DFT results

YCo3Ni4O12 in Im-3 by PBE+U → magnetic moment 0.1 μB/atom
YGe2NbO8 in I-4 by r2SCAN → calculated smallest direct gap 3.413 eV
MnHgSe2 in Cm by LDA+U → magnetic moment 0.0 μB/atom
NaCl-type SrTe by GW (G₀W₀@PBEsol) → calculated smallest direct gap 3.534 eV [experiment: smallest direct gap 3.6 eV (optical spectroscopy)]
TaNbW2C2N2 in Pmm2, +4.5% biaxial strain in the (001) plane by PBEsol → volume 11 Å³/atom
ordered W0.5Mo0.5N in P3m1 by r²SCAN+D3(BJ)-ATM → formation energy -0.4 eV/atom
AlPO4 in P-421m by HSE06 → calculated band gap 5.5 eV [experiment: AlPO4 (phase not stated): optical gap 8.1 eV]
ordered GaAs0.5P0.5 in P3m1 by PBEsol → volume 21 Å³/atom
InBSb2 in R3m by PBE → transverse speed of sound in a polycrystal 1.929 km/s, elastic Debye temperature 214.8 K
HfCrCN in P3m1 by revPBE → density of states within about 0.2 eV of the Fermi level 0.412 states/eV per atom, mean Fermi velocity 3.070 10⁵ m/s
MnAl2Te4 in I-42m, +3.6% shear strain between [001] and [100] by HSEsol → magnetic moment 0.0 μB/atom
CdBeSeTe in Pmm2 by PBE0@PBE → calculated band gap 2.6 eV